AM05 predicts that LaZr (Pm-3m) has a volume per atom of 26.8 Å³/atom.

HSE gives IrCu11 (C2/m) a theoretical energy band gap of 0.00 eV.

PBEsol+SOC predicts that CoIr3 (Pm-3m) (+2.4% biaxial strain in the (001) plane, other dimensions held) has a D(E) averaged from about 0.2 eV below to about 0.2 eV above EF of 1.492 states/eV per atom and an average Fermi velocity of 3.451 10⁵ m/s.

r2SCAN0 gives SrAuO2 (C2/m) a theoretical energy band gap of 3.97 eV.

As measured, CsCuO (Ama2) has a volume of 25.60 Å³/atom (diffraction). optB88-vdW predicts that CsCuO (I4/mmm) has a volume per atom of 25.0 Å³/atom.

r²SCAN gives Al5B2P2As5 (R3m) a lattice parameter a of 3.799 angstrom, a lattice constant c of 65.88 angstrom, a ρ_calc of 3.587 g/cm³, an avg. NN distance rNN of 2.279 angstrom, a minimum first-shell distance around P of 2.272 angstrom and a longest center-to-vertex distance in the P coordination polyhedron of 2.368 angstrom.

GGA-PBEsol predicts that Ta3Nb4Fe (P4/mmm) (spins ferromagnetic) has a magnetic moment per atom of 0.06 μB per atom.

r2SCAN+rVV10 predicts that Sn4Hg2S3Te3 (Pm) has an effective mass of electrons of 0.17 m0.